DFT results

Formula  Symmetry  System  expt.  Theory  Result
perovskite dysprosium orthoferrite  -  -  a = 5.596, b = 7.629, c = 5.301 Å (293 K, diffraction, on the paper's own axes)  PBE+U  lattice constant a 5.631 Å; lattice constant b 7.696 Å; lattice constant c 5.320 Å
WN2  P63/mmc  -  WN2 (phase not stated): density 7.7 g/cm³ (298 K)  PBEsol  lattice constant a 2.905 Å; lattice constant c 7.750 Å; density 12.42 g/cm³; mean distance to the nearest neighbour 1.626 Å
Zn4SeTe3  P-4m2  -  -  PBEsol  lattice constant a 4.226 Å; lattice constant c 11.87 Å; density 5.665 g/cm³; mean distance to the nearest neighbour 2.568 Å
B7N4P3  R3m  -1.5% biaxial strain parallel to (0001)  -  PBEsol  lattice constant a 2.799 Å; lattice constant c 49.64 Å; density 3.324 g/cm³; mean distance to the nearest neighbour 1.649 Å; shortest distance from P to its first shell of neighbours 1.806 Å; longest distance from P to its first shell of neighbours 1.976 Å
rock-salt LaAs  Fm-3m  -  a = 6.14 Å (rock salt)  PBEsol  lattice constant a 6.110 Å; density 6.226 g/cm³; mean distance to the nearest neighbour 3.055 Å; shortest distance from La to another atom 3.055 Å
W2MoS5Se  -  nanosheet, -0.5% uniaxial strain along the shortest lattice vector  -  PBEsol  lattice constant a 5.452 Å; lattice constant b 9.503 Å; mean distance to the nearest neighbour 2.405 Å; height between the outermost atoms 3.292 Å; shortest distance from S to its first shell of neighbours 2.389 Å; longest distance from S to its first shell of neighbours 2.401 Å
CdZn2O3  Cm  +1.5% uniaxial strain along [100]  -  PBEsol  lattice constant a 12.35 Å; lattice constant b 3.316 Å; lattice constant c 8.014 Å; density 6.088 g/cm³; mean distance to the nearest neighbour 2.005 Å; shortest distance from Zn to its first shell of neighbours 1.951 Å
AgCuAl2  P2/m  +1.2% biaxial strain parallel to (001)  -  PBE  lattice constant a 4.686 Å; lattice constant b 2.934 Å; lattice constant c 4.883 Å; density 6.017 g/cm³; mean distance to the nearest neighbour 2.673 Å; shortest distance from Cu to its first shell of neighbours 2.673 Å
GeSi3C3Sn  Cm  -  -  r2SCAN  lattice constant a 11.08 Å; lattice constant b 3.364 Å; lattice constant c 6.020 Å; density 4.678 g/cm³; mean distance to the nearest neighbour 1.983 Å; β of the conventional cell 99.51 °
NaLi2F3  I4/mmm  uniaxial strain ε = -2% along [001]  -  PBE  lattice constant a 3.113 Å; lattice constant c 12.50 Å; density 2.574 g/cm³; mean distance to the nearest neighbour 1.990 Å; shortest distance from Na to its first shell of neighbours 2.200 Å; longest distance from Na to its first shell of neighbours 2.201 Å
Zr4Co7Ge6  Im-3m  -  -  PBEsol  lattice constant a 7.788 Å; density 8.529 g/cm³; mean distance to the nearest neighbour 2.493 Å
Ta3Mn3Sb2  Pmm2  -  -  PBE  lattice constant a 5.076 Å; lattice constant b 5.208 Å; lattice constant c 5.044 Å; density 11.85 g/cm³; mean distance to the nearest neighbour 2.603 Å; shortest distance from Sb to its first shell of neighbours 2.766 Å